Computed values

| compound | symmetry | measured | method | result |
|---|---|---|---|---|
| BiO6Sr2Ta | P2_1 | - | r2SCAN, averaged at 300 K | average effective mass of holes 5.68 mₑ |
| In2Te2S | Cc | - | r2SCAN+rVV10, averaged at 300 K | average effective mass of holes 0.69 mₑ |
| BaGe | Cmcm | volume 32.45 Å³/atom (diffraction) | r2SCAN | mean atomic volume 33.1 Å3/atom |
| AsGeNa | P6_3mc | - | r2SCAN+rVV10 | theoretical density 4.09 g/cc; E_coh 3.10 eV atom⁻¹ |